Calculated properties

r2SCAN run on AlGa4InSb6 [P3m1] finished: lattice constant a = 4.392 Å, lattice constant c = 21.53 Å, density = 5.316 g/cm³, mean distance to the nearest neighbour = 2.669 Å, shortest distance from Sb to its first shell of neighbours = 2.646 Å, longest distance from Sb to its first shell of neighbours = 2.825 Å
PET-OMat-S (machine-learned potential) run on Bi2Br9Cs3 [P-3m1], -3% (0001) biaxial strain finished: energy relative to the unstrained cell = 4.113 meV/atom, mean in-plane stress, positive in tension = -0.561 GPa
PBEsol run on Fe5V [Cmmm] finished: density = 8.759 g/cm³, mean distance to the nearest neighbour = 2.384 Å, lattice constant a = 3.444 Å, lattice constant b = 10.52 Å, lattice constant c = 3.454 Å, mean distance from the Fe site to its 12 nearest neighbours = 2.447 Å
rev-vdW-DF2 run on SSeW [P-3m1], -2.4% (0001) biaxial strain finished: computed band gap = 0.87 eV [measured: SSeW (P3m1): optical gap = 1.84 eV (film, 1 layer, photoluminescence band centre)]